Computed values

At the DFT-LDA level, Mg2Sn2S3Se (Cm) shows a theoretical bandgap energy of 0.55 eV.
At the DFT-LDA level, In3GaSe3S (P3m1) (-3% biaxial strain in the (0001) plane) shows a volume of 25.4 Å3/atom.
At the PET-OMat-S (machine-learned potential) level, MnCuTi2O6 (R3) shows a volume of 10.8 Å3/atom.
According to PBE+D3(BJ), TiPtSe2Te2 (P3m1) (+1.5% biaxial strain in the (0001) plane, other dimensions held) (remark: doubtful: the average over energy may be far from the value at the Fermi level itself, and can even change the other way) has an electronic DOS in a window of about ±0.4 eV centered on the Fermi energy of 0.415 states/eV per atom.
According to GGA-PBE, Ruddlesden–Popper LiLaTiO4 (-2.25% biaxial strain in the (001) plane) has an out-of-plane strain normal to (001) of 3.594 %.
At the r²SCAN level, AlB3N4 (Amm2) shows an electron effective mass m* of 0.94 m_0.
At the r²SCAN level, ZrZn3 (I4/mmm) shows a volume of 16.3 Å3/atom.
At the r2SCAN+D3(BJ) level, trigonal elemental selenium shows a theoretical bandgap energy of 1.11 eV. Experimentally, it has a band gap of 1.8 eV (hexagonal selenium, quoted experimental value).
At the GGA-PBE level, AgCu4In (P-6m2) (remark: doubtful: it includes the strain energy of another functional's geometry) shows a formation enthalpy of 0.14 eV atom⁻¹.
According to PET-OMat-S (machine-learned potential), Ga2Al2AsSb3 (R3m) has a formation enthalpy of -0.19 eV atom⁻¹.
According to DFT-LDA, Ga5Al3As8 (P3m1) (P3m1 order with 38% unlike pairs) (remark: doubtful: it includes the strain energy of another functional's geometry) has a formation enthalpy of -0.34 eV atom⁻¹.
According to rev-vdW-DF2, aluminium nitride (-0.75% uniaxial strain along [11-20]) has a strain energy of 0.616 meV per atom and a uniaxial stress (tension positive) of -2.495 GPa.
At the MACE-MPA-0 (machine-learned potential) level, CdMn5Se6 (C2/m) (remark: not the ground state) shows a formation enthalpy of -0.40 eV atom⁻¹.
According to GGA-PBE, silicon(IV) oxide (C2) (+1.5% biaxial strain in the (001) plane) has a lattice parameter a of 7.779 angstrom, a cell length b of 12.25 angstrom, a lattice parameter c of 4.933 angstrom, a mass density of 1.865 g/cc, an avg. NN distance r_NN of 1.632 angstrom and a shortest center-to-vertex distance in the Si coordination polyhedron of 1.622 angstrom. Measurements on unstrained SiO2 (amorphous, fused quartz) find a density of 2200 kg/m³ (298 K).
At the GGA-PBE level, Ge3P4 (P63/m) (remark: doubtful: so small a gap may close between the k-points) shows a theoretical bandgap energy of 0.03 eV.
According to HSE, a free-standing 2D crystal of zinc(II) chloride has an ionization potential of 8.74 eV.
According to GGA-PBE, SnPtS4 (Imma) (+3% shear strain between [100] and [010]) has a theoretical bandgap energy of 0.79 eV.
According to rev-vdW-DF2, Ti3MoS2Se6 (P3m1) has a mass density of 5.172 g/cc, an avg. NN distance r_NN of 2.517 angstrom, a lattice parameter a of 3.390 angstrom, a lattice parameter c of 25.09 angstrom and a mean Ti-site bond distance (CN = 6) of 2.536 angstrom.
At the GGA-PBE level, HfZrSe4 (P4/mmm) shows a volume of 23.7 Å3/atom.
At the GGA-PBE level, Sc2TaNbRu4Si4 (Pm) (+1.12% shear strain between [001] and [100]) shows an avg. NN distance r_NN of 2.536 angstrom, a shortest center-to-vertex distance in the Ta coordination polyhedron of 2.741 angstrom and a maximum first-shell Ta–neighbour separation r_max of 3.562 angstrom.
At the GGA-PBE level, indium metal (Im-3m) shows an electronic DOS in a window of about ±0.2 eV centered on the Fermi energy of 0.481 states/eV per atom and an average band velocity magnitude at E_F of 14.35 10⁵ m/s.
According to GGA-PBEsol, LiGaAsCl (I2_12_12_1) has a volume of 22.2 Å3/atom.
According to PET-OMat-S (machine-learned potential), MnCu3 (P4/mmm) (remark: not the ground state; without LO-TO splitting) has a highest Γ-point phonon frequency of 249 1/cm.
At the EAM (force field) level, Fe2Co3PtNi6 (Pm) shows an incompressibility of 177 GPa.